| crystal | space group | case | experiment | theory | remark | highest Γ-point phonon frequency [cm^-1] |
|---|---|---|---|---|---|---|
| CuHg2BS4 | I-4 | +1.5% uniaxial strain along [100] | - | r2SCAN | without LO-TO splitting | 596 |
| cubic PtRh | Pm-3m | - | - | PBEsol | without LO-TO splitting | 176 |
| tetragonal Hf2Si | I4/mcm | - | - | HSEsol | without LO-TO splitting | 354 |
| CrB-type TaB | - | +1.6% biaxial strain in the (001) plane | - | HSEsol | without LO-TO splitting | 649 |
| orthorhombic Zn2SrO3 | Immm | - | - | r2SCAN+D4 | without LO-TO splitting | 593 |
| NaGeNO | Pmmn | - | - | MACE-MPA-0 (machine-learned potential) | without LO-TO splitting | 590 |
| monoclinic TiLu2O5 | C2/c | - | - | HSE06 | without LO-TO splitting | 729 |
| monoclinic ordered LaP0.25As0.25Sb0.5 | P2/m | -1% uniaxial strain along [001] | - | PBEsol | without LO-TO splitting | 209 |
| Zn2SSe | I41/amd | at 2 GPa | - | HSE06 | without LO-TO splitting | 267 |
| rock-salt BaO | Fm-3m | at 8 GPa | BaO (Fm-3m) at ambient pressure: highest zone-centre phonon = 146 cm⁻¹ (infrared TO mode) | r2SCAN | without LO-TO splitting | 148 |
| rhombohedral SnCdAg2Br6 | R3 | on the lattice of Na2CdSnBr6 | - | r2SCAN | without LO-TO splitting | 144 |
| trigonal AlSbSiS | P3m1 | - | - | r2SCAN+D3(BJ) | without LO-TO splitting | 493 |
| monoclinic ordered Mg0.4Cd0.4Hg0.2Se0.2Te0.8 | Cm | -1% biaxial strain in the (010) plane | - | PBEsol | without LO-TO splitting | 283 |
| orthorhombic Zr3Y | Pmm2 | - | - | PBEsol | without LO-TO splitting | 174 |
| rhombohedral ordered GaP0.8Sb0.2 | R3m | at 3 GPa | - | PBEsol | without LO-TO splitting | 383 |
| hexagonal Pt2Ir3La | P6/mmm | - | - | MACE-MPA-0 (machine-learned potential) | without LO-TO splitting | 181 |
| Ir2Al3 | I4/mmm | - | - | PET-MAD-S 1.6 (machine-learned potential) | without LO-TO splitting | 410 |
| orthorhombic Al4Rh3Ru | Pmmm | - | - | PBEsol | without LO-TO splitting | 360 |
| rhombohedral BaBiO3 | R-3 | - | BaBiO3 (monoclinic distorted perovskite, C2/m): highest zone-centre phonon = 570 cm⁻¹ (Raman scattering) | PET-MAD-S 1.6 (machine-learned potential) | doubtful: the cell's symmetry or starting geometry may have kept it from a lower structure; without LO-TO splitting | 528 |
| cubic AlCaF6 | Fm-3m | +1.5% uniaxial strain along [111] | - | vdW-DF-cx | without LO-TO splitting | 584 |
| orthorhombic Al2In2NAs3 | Amm2 | - | - | PET-OMAD-S (machine-learned potential) | without LO-TO splitting | 595 |
| tetragonal TiHf2SiO8 | I-4m2 | - | - | r2SCAN | without LO-TO splitting | 970 |
| Ir2Si | P-62m | - | - | LDA | without LO-TO splitting | 461 |
| rhombohedral SnPd2Ca | R-3m | +3% uniaxial strain along [1-100] | - | PBEsol | without LO-TO splitting | 232 |
| VB2 | P63/mmc | - | - | HSE06 | without LO-TO splitting | 1023 |
| orthorhombic Al2Co3B2 | Cmmm | - | - | PET-OMat-S (machine-learned potential) | without LO-TO splitting | 857 |
| tetragonal Zn2AuLaGe | I4mm | - | - | PET-OMat-S (machine-learned potential) | without LO-TO splitting | 194 |
| tetragonal Sr4SbBiO | I4mm | - | - | PBEsol | without LO-TO splitting | 279 |
| tetragonal AgIr3Ru2 | P4/mmm | - | - | HSE06 | without LO-TO splitting | 270 |
| Al3Ga2PAs4 | Imm2 | at 1 GPa | - | GFN1-xTB (tight binding) | without LO-TO splitting | 391 |
| tetragonal In2CoSc3 | P4/mmm | -1.2% biaxial strain in the (110) plane | - | PBEsol | without LO-TO splitting | 275 |
| trigonal Ti2PtS3Se3 | P3m1 | - | - | rVV10 | without LO-TO splitting | 321 |